Formula & Space group & System & Method & Result & measured \\
\hline
mu-Nb6Fe7 & R-3m & (0001) surface & r²SCAN & specific surface energy 2.7 J m⁻² & - \\
Li2BaBi2 & P4/nmm & - & r²SCAN+rVV10 & average volume per atom 28 Å3/atom & - \\
Er4C2O & R-3m & - & r²SCAN+D4 & average volume per atom 18 Å3/atom & - \\
Na2ZnBr4 & Pnma & - & r²SCAN+rVV10 & formation energy from the elements -1.5 eV/atom & - \\
AgHg2BSe4 & I-4 & - & r²SCAN+rVV10 & calculated E_gap 0.1 eV & - \\
L21 Fe2TaAl & - & - & r²SCAN & formation energy from the elements -0.3 eV/atom & - \\
Hf2Ti3Ge4 & P21/c & (110) surface & r²SCAN & specific surface energy 2.0 J m⁻² & - \\
La16Pd31HgB32C16 & I-42m & - & r²SCAN & average volume per atom 14 Å3/atom & - \\
Rh2HfAl & I4/mmm & - & r²SCAN & formation energy from the elements -1.1 eV/atom & - \\
GdNiO3 & Pnma & - & r²SCAN & volumetric mass density 8.17 g cm⁻³; formation energy ΔE_cp relative to the most competing phases -66 meV/atom; E_coh per atom 5.90 eV/atom; density of states at the Fermi level 0.11 per eV per atom & - \\
Ca4(CN2)N2 & Pnma & - & the study of doping limits (r²SCAN, against HSE06's band edges) & n-type doping limit (E_CBM − E_F) 0.04 eV; VBM-referenced Fermi energy at the hole-doping limit 0.51 eV & - \\
Mg2Ge2As3P & C2 & - & r²SCAN & volumetric mass density 3.90 g cm⁻³; formation energy ΔE_cp relative to the most competing phases 12 meV/atom; E_coh per atom 3.26 eV/atom & - \\
Ni2Se & Cmcm & - & r²SCAN+rVV10 & average volume per atom 15 Å3/atom & - \\
ZnInAsTe & R3m & - & an optimally tuned hybrid with spin-orbit coupling & calculated E_gap 1.0 eV & - \\
TlTaS3 & Pnma & - & evGW0 from r²SCAN & lowest direct quasiparticle bandgap at the evGW₀ level 1.25 eV & optical gap = 0.78 eV (at an unstated temperature) \\
MnAgSn & F-43m & - & r²SCAN & net spin moment 1.4 μB/atom & - \\
ScCoAl (110) & Amm2 & - & r²SCAN & specific surface energy 1.7 J m⁻² & - \\
SrNdNi2Ge4 (011) & Amm2 & no spin & r²SCAN & specific surface energy 1.1 J m⁻² & - \\
zinc-blende CuO & - & - & r²SCAN & calculated E_gap 0.0 eV & - \\
Ba7SrNb4V4O24 & I-42m & - & HSE & net spin moment 0.0 μB/atom & - \\
HgInPSe & R3m & - & r²SCAN+rVV10 & average volume per atom 27 Å3/atom & - \\
LaVO4 & P2_1/c & - & HSE & calculated min. direct gap 5.25 eV; calculated E_g^SOC 5.15 eV & band gap = 3.4 eV (monoclinic monazite, powder, 300 K, diffuse reflectance) \\
Ba2Ni2CuN2 & Cmce & - & r²SCAN & formation energy from the elements -0.5 eV/atom & - \\
NaUCl6 & C2/m & - & r²SCAN+rVV10 & calculated E_gap 1.6 eV & - \\
LiAgIn2S4 (100) & I-4 & - & r²SCAN+rVV10 & specific surface energy 0.8 J m⁻² & - \\
AuIn5Se8 & Cmm2 & no spin & r²SCAN+rVV10 & average volume per atom 28 Å3/atom & - \\
Nd4Ni3Ga & Pmm2 & - & r²SCAN & B_0 63 GPa & - \\
CdAu2F8 & P4/mcc & - & r²SCAN & average volume per atom 16 Å3/atom & volume = 15.55 Å³/atom (diffraction) \\
RhI3 & C2/m & - & r²SCAN+D4 & volumetric mass density 6.06 g cm⁻³; formation energy ΔE_cp relative to the most competing phases -231 meV/atom & density = 6.4 g/cm³ \\
LaIn3S6 & P2_1/m & start: HSE06 & G0W0@HSE06 with spin-orbit coupling & calculated E_gap 2.1 eV & - \\
Ca2SnO4 & Pbam & - & r²SCAN+rVV10 & net spin moment 0.0 μB/atom & - \\
MgHf3Pt2 & Fd-3m & - & r²SCAN & B_0 120 GPa & - \\